monoclinic V-Pd compound VPd₂ (C2/m); DFT-PBEsol (remark: doubtful: it relaxed to a cell whose proportions differ from the given one's by over 8%); volume 13.8 Å³/atom; vs measured: VPd2 (Immm): volume = 14.18 Å³/atom (diffraction)
low-pressure Mg₃BN₃, Hf_Mg (3-fold site), substituted fraction x = 1/18; DFT-r2SCAN; computed widest gap near the Fermi level 0.971 eV; computed gap between filled and empty levels 0.000 eV